α-quartz germanium(IV) oxide / revPBE / volume 14.6 Å³ per atom; vs lab value: volume = 13.53 Å³/atom (diffraction)